DFT results

Compound	Symmetry	Case	Functional	Remark	Result	measured
Nb4MoGe3	I4/mcm, #140	-	optPBE-vdW	-	formation energy from the elements -0.4 eV atom⁻¹	-
ScAl2BN4	P2/m, #10	-	HSE06 hybrid DFT	-	theoretical direct band gap 3.049 eV	-
C6H6Cl6FeO9Ru2	P-1, #2	at 1 GPa	vdW-DF-cx	-	max. atomic spin moment m_s 3.516 Bohr magnetons	-
NbMoC2	P-6, #174	-	HSEsol	doubtful: it includes the strain energy of another functional's geometry	energy relative to the P-62m ordering -0.311 meV per atom	-
MnAg4Sn	R3m, #160	-	PET-OMat-S (machine-learned potential)	-	average volume per atom 20 Å^3/atom	-
iron monoaluminide	R-3m, #166	-	MEAM (force field)	not the ground state	energy relative to the Pnma phase 84.09 meV per atom	-
SO3	Cmcm	-	HSE06+D3	-	average volume per atom 19 Å^3/atom	SO3 (Pna21): volume = 14.34 Å³/atom (diffraction)
post-perovskite CaPtO3	-	-	DFT-LDA	doubtful	harmonic average of the effective mass of holes over crystal directions 1.954 m0	-
MoRh8	I4/mmm, #139	-3% biaxial strain parallel to (001), zero out-of-plane strain	r2SCAN meta-GGA	-	average nearest-neighbour interatomic distance 2.593 Å; shortest Mo nearest-neighbour distance 2.604 Å; maximum distance from Mo to its first-shell neighbors 2.639 Å	-
C3Cl6	P-1, #2	-	sX-LDA	-	theoretical energy band gap 4.1 eV	-
La5ZnPb3	P63/mcm, #193	+1.6% biaxial strain parallel to (0001), zero out-of-plane strain	r2SCAN+rVV10	-	N(E) within ~0.4 eV of E_F 1.019 states/eV per atom; E_strained − E_unstrained 7.095 meV per atom; average in-plane normal stress (+ tensile, − compressive) 2.147 GPa	-
UCr2	Fd-3m, #227	-	DFT (PBEsol)	-	lowest q = 0 optical phonon frequency ν_opt (minus sign if imaginary) 50.66 cm^-1	-